Simulation summary

* CaB2O2(OH)4 (C2/c, no. 15): DFT-r2SCAN volume 8.1 Å³/atom [expt.: volume 8.18 Å³/atom (diffraction)]
* OsSbS (P21/c, no. 14): r²SCAN+rVV10 volume 18.5 Å³/atom
* NaCl-type SnTe: rev-vdW-DF2 volume 32.3 Å³/atom [expt.: volume 31.55 Å³/atom (diffraction)]
* Nb2O5 (Pba2): DFT-r2SCAN volume 12.4 Å³/atom [expt.: Nb2O5 (C2/c): volume 11.91 Å³/atom (diffraction)]
* FeNiAs4 (P2/m, no. 10): DFT-r2SCAN volume 15.7 Å³/atom
* Co8OsO4(SO4)7 (Pm, no. 6): DFT-HSE06 volume 11.6 Å³/atom
* AcPaC2 (R-3m): r²SCAN+rVV10 volume 19.1 Å³/atom
* ZrTiSn4 (F222): r²SCAN+rVV10 volume 21.6 Å³/atom
* Na2CeHgF8 (P4/nmm): DFT-r2SCAN volume 13.7 Å³/atom
* GdIn11Ge6Te35Se (P1, no. 1): r²SCAN+rVV10 volume 36.0 Å³/atom
* SrSnN2 (I-42d, no. 122): DFT-r2SCAN volume 17.0 Å³/atom
* Ni9O10 (P-1, no. 2): r²SCAN+U volume 9.4 Å³/atom
* OsAl6 (Cmcm, no. 63): DFT-r2SCAN volume 15.6 Å³/atom
* TaNbIr (I4mm): DFT-r2SCAN volume 16.8 Å³/atom
* MgPt4Ga (I4/mmm, no. 139): DFT-r2SCAN volume 15.1 Å³/atom
* Al6O (P3m1, no. 156): r²SCAN+rVV10 volume 14.3 Å³/atom